Simulation summary

r2SCAN+U run on NaSr2PuO6 (P21/c) finished: theoretical smallest direct gap = 2.46 eV, theoretical energy gap including spin-orbit interaction = 1.88 eV
r2SCAN+U run on Mn3(PO4)2 (P21/c) finished: bulk elastic modulus = 88 GPa
DFT-r2SCAN run on Ga1 Nb1 Pd2 (P4/mmm) finished: reflectance dip wavelength = 460 nm, reflectance at the dip = 43 %
r2SCAN+U run on Hg2 Ni1 O6 Po1 (R-3) finished: mean Bader charge on mercury atoms = 1.09 e, mean Bader charge on nickel atoms = 1.42 e, mean Bader charge on polonium atoms = 2.91 e, mean Bader charge on oxygen atoms = -1.09 e
DFT-r2SCAN run on Ca4 Pd5 Y1 (P4/mmm) finished: principal EFG component Vzz at the Y site = 1.29 ×10²¹ V/m², asymmetry parameter of the electric field gradient at Y = 0.00
DFT-r2SCAN run on Pd5PbP (P4/mmm) finished: mean Bader charge on palladium atoms = -0.13 e, mean Bader charge on lead atoms = 0.59 e, mean Bader charge on phosphorus atoms = 0.04 e
DFT-r2SCAN run on Al5 Ru6 Zr1 (Immm) finished: volume-normalized absorption cross section of a small nanosphere in water (400–700 nm) = 17 μm²/μm³, volume-normalized absorption cross section of a small nanosphere in water (700–1350 nm) = 8.0 μm²/μm³
DFT-r2SCAN run on Ba2 Si1 Zn3 (Fmmm) finished: Ba 5p orbital occupancy per atom = 6.0, centre of gravity of the occupied Ba 5p states with respect to the Fermi energy = -13.86 eV, Zn 3d orbital occupancy per atom = 10, centre of gravity of the occupied Zn 3d states with respect to the Fermi energy = -7.42 eV, Si 3p orbital occupancy per atom = 4.3, centre of gravity of the occupied Si 3p states with respect to the Fermi energy = -1.91 eV
DFT-r2SCAN run on Cu1 Hg1 O6 Se2 (P21/c) finished: cell volume per atom = 14.8 Å^3/atom; vs measured: volume = 14.51 Å³/atom (293 K, diffraction)
DFT-r2SCAN run on Ga1 In1 Mg3 (P21/m) finished: cell volume per atom = 21.1 Å^3/atom
DFT-r2SCAN run on Mg2 Pd13 (P-1) finished: principal EFG component Vzz at the Mg site = -0.30 ×10²¹ V/m², asymmetry parameter of the electric field gradient at Mg = 0.53, magnitude of the Mg quadrupole coupling constant = 1.46 MHz, maximum magnesium nuclear quadrupole resonance (NQR) frequency = 0.416 MHz
r2SCAN+rVV10 run on Ba2 La1 S3 (P-3m1) finished: unscreened free-carrier plasma energy ħω_p = 2.83 eV, smallest eigenvalue of the unscreened plasma frequency tensor = 1.54 eV, lowest plasmon frequency = 1.45 eV, onset of interband transitions = 0.39 eV, width of the transparent region above the plasmon frequency = 0.21 eV, solar-weighted absorptance of an optically thick sample = 69 %
DFT-r2SCAN run on Ni1 Pd3 Zn12 (P4/mmm) finished: elastic constant C11 = 158 GPa, elastic constant C12 = 116 GPa, elastic constant C13 = 123 GPa, elastic constant C33 = 151 GPa, elastic constant C44 = 71.4 GPa, elastic constant C66 = 70.4 GPa
DFT-r2SCAN run on Fe6 Ga1 La12 (Im-3) finished: fractional change in magnetic moment per fractional change in volume = 0.74, bulk modulus of elasticity = 35.3 GPa
DFT-HSE06 run on In1 Np1 O8 Pb2 (Cmmm) finished: theoretical smallest direct gap = 1.28 eV
DFT-r2SCAN run on O6 Si2 Tl1 Y1 (C2/c) finished: energy above the convex hull = 48 meV atom⁻¹, cohesive energy Ec = 6.18 eV/atom, mass density = 5.44 g/cm^3, formation energy with SOC = -2.904 eV/atom
r2SCAN+rVV10 run on C13H6Br2ClN2O3Re (P-1) finished: energy above the convex hull = 259 meV atom⁻¹, cohesive energy Ec = 5.40 eV/atom, mass density = 2.65 g/cm^3, formation energy with SOC = -0.231 eV/atom
DFT-r2SCAN run on Pt1 Rh1 Ti2 (P4/mmm) finished: absorptive part of the interband relative permittivity at 0.5 eV = 30, absorptive part of the interband relative permittivity at 0.75 eV = 19, absorptive part of the interband relative permittivity at 1 eV = 25, absorptive part of the interband relative permittivity at 1.25 eV = 33, absorptive part of the interband relative permittivity at 1.5 eV = 37, absorptive part of the interband relative permittivity at 2 eV = 22
DFT-r2SCAN run on LaPd7Cu5 (Imm2) finished: shear elastic modulus = 50.6 GPa, Young's modulus = 137 GPa, negative ratio of transverse to axial strain = 0.35, mass density = 10.3 g/cm^3, bulk modulus of elasticity = 151 GPa, Ranganathan–Ostoja-Starzewski anisotropy index = 0.09
DFT-r2SCAN run on Au2 Sb1 Se1 (R-3m) finished: CIE L* = 86, a* = -2, CIE 1976 b* coordinate = 2, colour coordinate C* (CIELAB) = 3
DFT-HSE06 run on Be3 Se4 Zn1 (P-43m) finished: theoretical bandgap energy = 3.56 eV
DFT-r2SCAN run on Cr1 Fe1 Rh2 (I-4m2) finished: ħω_p = 3.84 eV, Fermi velocity vF (rms) = 2.86 ×10⁵ m/s, ρ0 × λ = 11.1 ×10⁻¹⁶ Ω m², plasma frequency along the direction where it is lowest = 3.40 eV, Drude plasma energy (maximum over directions) = 4.60 eV, resistivity–mean free path product along the best axis = 8.79 ×10⁻¹⁶ Ω m²
r2SCAN shifted to the HSE06 gap run on Ba2PdH6 (Cmce) finished: static refractive index n(0) = 2.33, high-frequency dielectric constant = 5.43, n at 589 nm = 2.69, long-wavelength birefringence = 0.276, birefringence at a wavelength of 589 nm = 0.628, direct optical absorption onset E_onset at 1 μm⁻¹ = 2.56 eV
DFT-r2SCAN run on Au3 Y1 Zn3 (R-3) finished: R(450 nm) = 58 %, R(550 nm) = 62 %, R(633 nm) = 61 %, R(650 nm) = 60 %